VLaNaO₄ in Cmcm, #63
functional: r2SCAN+U
formation energy: -2.86 eV per atom

FeSr₂O₃Cl in P4/nmm, #129
functional: r2SCAN+U+rVV10
formation energy: -2.67 eV per atom

VLu₅K₆O₁₂ in P3̄m1, #164
functional: r2SCAN+U
formation energy: -2.92 eV per atom

rhombohedral lanthanum tungsten nitride
functional: r2SCANh
formation energy: -1.21 eV per atom

AuLi₃O₂ in Ibam, #72
functional: HSE06+D3
formation energy: -1.45 eV per atom

ScNbS2Br5 in C2/m
functional: r2SCAN+D4
formation energy: -1.44 eV per atom

TcCl3 in C2/m
functional: r2SCAN+rVV10
formation energy: -0.96 eV per atom

CuLiGe in P6₃/mmc, #194
functional: r2SCAN meta-GGA
formation energy: -0.20 eV per atom

Mn₂SrO₄ in P2₁/m, #11
functional: r2SCAN+U+rVV10
formation energy: -2.41 eV per atom

Al₃ZnPt in P3m1, #156
functional: GGA-PBE
formation energy: -0.42 eV per atom

SrFeH8 in P42/nmc, no spin
functional: GGA-PBE
formation energy: -0.20 eV per atom

CsZnBi in P63/mmc
functional: r2SCAN+rVV10
formation energy: -0.38 eV per atom

Re₂Fe₂La₃O₁₂ in P1, #1
functional: r2SCAN meta-GGA
formation energy: -2.51 eV per atom

stannite Cu2ZnGeSe4 in I-42m
functional: r2SCAN meta-GGA
formation energy: -0.43 eV per atom

WCl3 in C2/m
functional: r2SCAN+U+rVV10
formation energy: -1.08 eV per atom

Mg4Pd3Bi in R-3m
functional: r2SCAN meta-GGA
formation energy: -0.56 eV per atom

Th₃BeO₇ in C222₁, #20
functional: r2SCAN meta-GGA
formation energy: -3.88 eV per atom

Al₃Pb₂I₁₃ in R32, #155
functional: GGA-PBE
formation energy: -0.68 eV per atom

VBi₂O₅ in Imm2, #44
functional: r2SCAN+U
formation energy: -1.73 eV per atom

Be₄HgS₅ in I4̄, #82
functional: r2SCAN+rVV10
formation energy: -0.99 eV per atom

Lu3SeSF5 in P63mc
functional: r2SCAN+rVV10
formation energy: -3.65 eV per atom

Ba₂CdB₂O₆ in C2/m, #12
functional: r2SCAN meta-GGA
formation energy: -2.69 eV per atom

gadolinium titanate pyrochlore
functional: HSE06 hybrid DFT
formation energy: -3.44 eV per atom
measured: formation enthalpy = -3823 kJ/mol (high-temperature oxide melt solution calorimetry)

MnKO₂ in P2₁/m, #11
functional: r2SCAN+rVV10
formation energy: -2.02 eV per atom